Calculated properties

Compound & Space group & Method & Calculated largest energy gap near the Fermi level [eV] & Calculated energy gap between occupied and unoccupied states [eV] & measured \\
\hline
Ga2Al3N5 & I-4m2, No. 119 & rVV10 & 2.905 & 2.905 & Ga2Al3N5 (alloy, P63mc): band gap 5.0 eV (film, 10 K, band-edge photoluminescence peak) \\